ZrTiB₄ (Immm, orthorhombic) by DFT-LDA → density of states within about 0.2 eV of the Fermi level 0.114 states/eV per atom
Sr₃CaH₈ (I4/mmm, tetragonal) by DFT (PBEsol) (remark: without LO-TO splitting) → highest zone-center phonon frequency 1021 cm⁻¹
W₈Al₃B (P422, tetragonal) by DFT-LDA → volume 14.2 Å³ per atom
LaNiB2 (Amm2) by r2SCAN meta-GGA → formation energy -0.30 eV per atom
Hf₂ZrAgN (P4/mmm, tetragonal) by r2SCAN-L → density of states within about 0.2 eV of the Fermi level 0.475 states/eV per atom
Cd₂ZnSe₃ (Imm2, orthorhombic) by DFT-LDA → volume 25.0 Å³ per atom
AuSn₂In (P4/mmm, tetragonal) by DFT (PBEsol) (remark: without LO-TO splitting) → highest zone-center phonon frequency 129 cm⁻¹
BaSrIr2Ge6 (Amm2) by rev-vdW-DF2 (remark: doubtful: it includes the strain energy of another functional's geometry) → formation energy -0.58 eV per atom
NaLi₄NBr₂ (R3̄m, rhombohedral) by DFT (PBEsol) → calculated smallest direct gap 1.446 eV
Ba4Po3Te (Pm-3m) by HSE06 hybrid DFT → longitudinal speed of sound in a polycrystal 2.890 km/s, transverse speed of sound in a polycrystal 1.655 km/s, elastic Debye temperature 153.2 K
Zr₂PdSb₃ (P4̄m2, tetragonal) by PET-OMAD-S (machine-learned potential) (remark: without LO-TO splitting) → highest zone-center phonon frequency 200 cm⁻¹
rock salt CrC by DFT (PBEsol) → density of states within about 0.4 eV of the Fermi level 0.953 states/eV per atom, spin polarisation near the Fermi level 34.79 %, highest zone-centre vibration of the computed cell 612.2 cm⁻¹, largest spin moment on one atom 0.878 μB
SrPdH4 (Immm) by r2SCAN meta-GGA → formation energy -0.46 eV per atom
Y₂AgCu₃ (P4mm, tetragonal) by DFT (PBEsol) → elastic constant C33 136.4 GPa, elastic constant C44 23.66 GPa, Drude plasma energy (mean over directions) 4.363 eV, Drude plasma energy (in the basal plane) 4.758 eV, Drude plasma energy (along c) 3.437 eV, resistivity times mean free path, ρλ (mean over directions) 15.18 10⁻¹⁶ Ω m²
Ca₂Zn₃STe₄ (R3m, rhombohedral) by DFT (PBEsol) → mean electron effective mass 0.13 electron masses
Na2CaZnF6 (Fm-3m) by BEEF-vdW → mean electron effective mass 0.58 electron masses
NbWGe2Si2 (P4mm) by DFT (PBEsol) → formation energy -0.36 eV per atom
TiSn₃S₃Se₅ (P3m1, trigonal) by rVV10 → volume 24.8 Å³ per atom
LuIrSi₃ (I4mm, tetragonal) by r2SCAN meta-GGA → lowest optical phonon at the zone centre (negative if imaginary) 81.84 cm⁻¹
InGaAl₃N₅ (Imm2, orthorhombic) by revTPSS (remark: doubtful: it includes the strain energy of another functional's geometry) → formation energy -0.89 eV per atom
HfGe2 (Fddd), on the lattice of TiGe2 by DFT (PBEsol) → lowest optical phonon at the zone centre (negative if imaginary) 112.7 cm⁻¹
CaZnIn (I4/mmm, tetragonal) by WC → density of states within about 0.2 eV of the Fermi level 0.486 states/eV per atom
CrCl₃ (R3̄c, rhombohedral) by HSE06 hybrid DFT → calculated band gap 2.94 eV [lab value: CrCl3 (monoclinic layered, C2/m): optical gap = 3.1 eV (optical transmission)]
Ga₂SeTe₂ (Cc, monoclinic) by MACE-MPA-0 (machine-learned potential) → bulk modulus 25 GPa [lab value: Ga2SeTe2 (defect zincblende, semi-periodic 2D vacancy structures, F-43m): bulk modulus = 40.5 GPa (powder, 300 K, high-pressure X-ray diffraction in diamond anvil cell)]